Calculated properties

PET-OMat-S (machine-learned potential) gives ZrAsP (#26) a volume of 18.1 Å^3/atom.

DFT-PBE gives RuNi (#123) a volume of 12.4 Å^3/atom.

SevenNet-l3i5 (machine-learned potential) predicts that TiHf7C5 (#8) has a volume of 15.1 Å^3/atom.

SevenNet-0+D3(BJ) (machine-learned potential) gives delafossite CuYO2 (#166) a volume of 15.4 Å^3/atom.

PET-MAD-S 1.6 (machine-learned potential) gives ordered Sn0.5Ge0.5 (#164) a volume of 29.5 Å^3/atom.

PBE+D3(BJ) gives Janus PtSSe a volume of 18.4 Å^3/atom.

rigid-ion Morse (force field) predicts that Li2ZnGeO4 (C2/m) has a volume of 8.8 Å^3/atom.

PBE+D4 gives NaCl-type LiH a volume of 7.9 Å^3/atom. As measured, it has a volume of 8.45 Å³/atom (diffraction).

DFT-PBE predicts that Al6P5Sb (#25) has a volume of 22.2 Å^3/atom.

LDA+U predicts that tetragonal scheelite VBiO4 (#88) has a volume of 12.5 Å^3/atom. Experiment gives VBiO4 (Pbcn) a volume of 13.44 Å³/atom (diffraction).

spline MEAM (force field) predicts that hcp Ti has a volume of 17.4 Å^3/atom. Experiment gives it a volume of 17.64 Å³/atom (diffraction).

DFT-PBEsol predicts that L12 Pt3Ti (#221) has a volume of 14.8 Å^3/atom. Experiment gives it a volume of 14.80 Å³/atom (diffraction).

MEAM (force field) predicts that Si3C (Fmm2) (remark: doubtful: it relaxed to a cell whose proportions differ from the given one's by over 8%) has a volume of 16.1 Å^3/atom.

PET-MAD-S 1.6 (machine-learned potential) predicts that ordered PdSbTe0.75Se0.25 (#146) has a volume of 23.6 Å^3/atom.

MACE-MPA-0 (machine-learned potential) predicts that AlIn2As3 (#156) has a volume of 27.4 Å^3/atom.

PET-MAD-S 1.6 (machine-learned potential) predicts that K2Se3 (#36) has a volume of 31.1 Å^3/atom. In experiments on it, the volume is 30.89 Å³/atom (diffraction).

PET-OMat-S (machine-learned potential) predicts that ordered RuTe1.25Se0.75 (#146) has a volume of 20.8 Å^3/atom.

DFT-PBE gives ordered GaP0.5Sb0.5 (#160) a volume of 25.3 Å^3/atom.

SevenNet-l3i5+D3(BJ) (machine-learned potential) predicts that ordered Cd0.5Hg0.5Te (#115) has a volume of 35.0 Å^3/atom.

DFT (LDA) gives ordered Zr0.5Ti0.5Cl4 (#3) a volume of 23.3 Å^3/atom.

MACE-MPA-0 (machine-learned potential) gives Al4ZrBaGe4 (#10) a volume of 22.0 Å^3/atom.

DFT-r2SCAN predicts that Ta2O5 (Cmmm) has a volume of 13.8 Å^3/atom. As measured, Ta2O5 (Pmmm) has a volume of 12.73 Å³/atom (diffraction).

DFT-PBE gives cubic KBH4 (#216) (remark: doubtful) a volume of 12.3 Å^3/atom. Experiment gives KBH4 (P42/nmc) a volume of 12.01 Å³/atom (diffraction).

DFT-PBEsol gives In4Ga2AsP2Sb3 (P1) a volume of 28.1 Å^3/atom.